Simulation summary

r2SCAN, harmonic gives MgB9N (R-3m) (element: Mg) a r2SCAN-calculated lowest optical vibrational frequency at Γ (minus sign for imaginary modes) of 136 cm⁻¹, a largest vibrational wavenumber at the Brillouin-zone centre (r2SCAN, LO shift omitted) of 1210 cm⁻¹, a lowest wavenumber of the cell-doubling phonons calculated with r2SCAN (negative if imaginary) of 116 cm⁻¹, a r2SCAN imaginary soft-mode frequency (most negative value, 0 if none) of 0 cm⁻¹, a maximum phonon wavenumber at the r2SCAN level of 1212 cm⁻¹ and an avg. phonon freq. (DFT, r2SCAN) of 692 cm⁻¹. r2SCAN+rVV10 predicts that SnAu2Cs2S4 (Fddd) has an average volume per atom of 30 Å3/atom. Measurements on it find a volume of 29.98 Å³/atom (diffraction). r2SCAN+rVV10 predicts that the (101) surface of La6GaSi2 (Immm) has a surface energy γ of 1.0 J/m2. r²SCAN gives Al2Co4FeCr (R-3m) a G-modulus of 116 GPa and an E-modulus of 293 GPa. r2SCAN+rVV10 gives AlSr2Ge3 (Pnma) a G-modulus of 33 GPa and an E-modulus of 82 GPa. r2SCAN+rVV10 predicts that OsHo6O12 (R-3) (remark: 4f moments left out; the magnetic order is undecided) has a maximum local magnetic moment of 0.91 μB, a magnetic polarization J of 0.09 T and an energy by which FM order is favored over the best competing order of -1 meV per magnetic atom. r2SCAN+rVV10 gives CrBe7Cd24Se32 (P-43m) a theoretical band gap Eg of 0.4 eV. PBEsol gives the (110) surface of Mg2ZrIr3 (Cmmm) an E_vac − EF of 4.1 eV. r²SCAN gives InLa3O6 (Cmc21) a static relative permittivity of 18. HSE06+D3 predicts that AlCuGeTe4 (I-4) has a magnetization M of 0.0 μB/atom. r²SCAN gives BaIr2 (P6/mmm) a magnetization M of 0.0 μB/atom. r²SCAN predicts that Sc3AlTiGe3O14 (R-3m) (no spin) has a density of 4.98 g/cm³ and a cohesion energy of 6.06 eV/atom. G0W0 with spin-orbit coupling gives ordered ZnSe0.875S0.125 (F-43m) a theoretical band gap Eg of 2.6 eV. r²SCAN gives the (1 1 0) surface plane of CoNbB2 (Pnma) an E_vac − EF of 4.3 eV. r2SCAN+rVV10 predicts that the (112) surface of TiSb2 (I4/mcm) has a surface energy γ of 1.1 J/m2. r²SCAN predicts that TiRh2 (Cmmm) has a surface energy weighted by Wulff facet area fractions of 2.42 J/m2, a fraction of the Wulff shape covered by the predominant {hkl} family of 33 %, a flatness of the equilibrium crystal shape of 1.05, an elongation of the equilibrium morphology of 1.01, an equilibrium crystal shape (ECS) sphericity Ψ of 0.96 and an energy of formation of a 5 nm nanocrystal of -0.488 eV/atom. HSE06 predicts that Li2SbF5 (Cm) has a theoretical band gap Eg of 6.5 eV. r2SCAN+rVV10 gives AuLi2Sb (F-43m) a K0 of 64 GPa. r2SCAN+U predicts that the (0 1 0) surface plane of Mo16ScY15O48 (Cm) has an ionisation energy of 3.2 eV. r2SCAN+rVV10 predicts that the (0001) surface plane of Au2Sb3 (R-3m) has a surface energy γ of 0.6 J/m2. r²SCAN gives the (10-11) surface plane of Ru4Co3 (R-3m) a surface energy γ of 2.5 J/m2. r2SCAN+rVV10 predicts that NbRaO2N (P4/mmm) has an average volume per atom of 14 Å3/atom. r²SCAN gives the (0 1 0) surface plane of InTlHo (Cmmm) an E_vac − EF of 3.8 eV. r²SCAN gives the (11-21) surface plane of NbTaMgBa3O9 (P3m1) a surface energy γ of 1.2 J/m2.